* AuB₂CoEr (space group I4̄m2), in the unit cell of ErCoCuB₂: DFT-PBEsol net magnetic moment 0.54 μB/atom
* Br₂Cr (space group P3̄m1): DFT (LDA) net magnetic moment 1.33 μB/atom
* CuCl2, sheet, +1.5% uniaxial strain in its plane, at right angles to a shortest lattice vector: DFT (r2SCAN) (remark: doubtful) net magnetic moment 0.33 μB/atom
* Pb₃V (space group Pm3̄n): DFT-PBE net magnetic moment 0.78 μB/atom
* Ba3Sr3Mn2N6 (space group P-6): revPBE net magnetic moment 0.15 μB/atom
* As₂Mn₂Sr (space group P3̄m1), biaxially strained by -1.6% in the (0001) plane: DFT-PBE net magnetic moment 0.00 μB/atom
* FeRu (space group Pm3̄m): DFT-PBE net magnetic moment 0.00 μB/atom
* AsMn₂Na₂P (space group P4mm): DFT-PBE (remark: not the ground state) net magnetic moment 0.53 μB/atom
* Ba₂FeO₆Ta (space group P4/mmm): MS2 (remark: not the ground state) net magnetic moment 0.22 μB/atom
* CoFe₃Pt₂ (space group P3m1): DFT-PBE net magnetic moment 1.68 μB/atom
* MnNi₂Sb (space group P4₂/mmc): DFT-PBEsol (remark: not the ground state) net magnetic moment 1.06 μB/atom; vs lab value: MnNi2Sb (Fm-3m): saturation moment per atom = 0.8175 μB (low-temperature magnetization)
* CoMoSi₂Zr (space group I4̄m2), biaxially strained by -0.5% in the (001) plane: DFT-PBEsol net magnetic moment 0.21 μB/atom
* AlNi₆Si (space group P4/mmm): DFT-PBE net magnetic moment 0.10 μB/atom
* W2RhCo5 (space group Amm2), +1% biaxial strain in the (100) plane: DFT-PBEsol net magnetic moment 0.20 μB/atom
* ClMn₂P (space group P4mm), in the unit cell of Mn₂AsCl: rev-vdW-DF2 net magnetic moment 0.00 μB/atom
* N₂NbV (space group P4/mmm): DFT-PBEsol (remark: doubtful) net magnetic moment 0.14 μB/atom
* L10 FePd (space group P4/mmm): DFT (r2SCAN) net magnetic moment 1.72 μB/atom; vs lab value: Fe0.5Pd0.5 (alloy, Fm-3m): saturation moment per atom = 1.586 μB
* Cr₂MnP₃ (space group P3̄m1), in the unit cell of Cr₂MnAs₃: SCAN net magnetic moment 1.50 μB/atom
* Fe₃Mo₃Si₆Zr (space group Cmm2): PW91 (remark: not the ground state) net magnetic moment 0.47 μB/atom
* BCoFe (space group Cm): LAK net magnetic moment 1.28 μB/atom
* Cr₂CuF₇ (space group C2/c): PBE+U net magnetic moment 0.00 μB/atom
* Ba₃Fe₂O₁₄Si₄ (space group C2): DFT (r2SCAN) net magnetic moment 0.00 μB/atom
* InMnO₆Sr₃ (space group C2/c): DFT (r2SCAN) net magnetic moment 0.36 μB/atom
* C15 Fe₂Zr: RPBE net magnetic moment 1.07 μB/atom; vs lab value: net moment = 1.15 μB/atom (at 4.2 K, from the saturation magnetisation, on a single crystal)
* VHfAs2Cl2 (space group P2/m), at 0.5 GPa: DFT (LDA) net magnetic moment 0.01 μB/atom
* AlCoCu₂ (space group P3̄m1), +1.5% strain along [0001], no Poisson relaxation: DFT-PBEsol net magnetic moment 0.00 μB/atom
* CuRh (space group Pmma), uniaxial strain ε = +2.4% along [010]: PBE+D2 net magnetic moment 0.30 μB/atom
* cubic perovskite LaMnO₃: DFT (LDA) net magnetic moment 0.71 μB/atom
* PbVNSb (space group P3m1): DFT-PBE net magnetic moment 0.31 μB/atom
* Fe₇Pd (space group Cmmm): DFT-PBEsol net magnetic moment 2.17 μB/atom
* Co₂Ir (space group P3̄m1), uniaxial strain ε = +2.4% along [0001]: DFT (LDA) (remark: not the ground state) net magnetic moment 0.98 μB/atom
* CoZn (space group P6̄m2), biaxially strained by +2.25% in the (0001) plane: WC net magnetic moment 0.63 μB/atom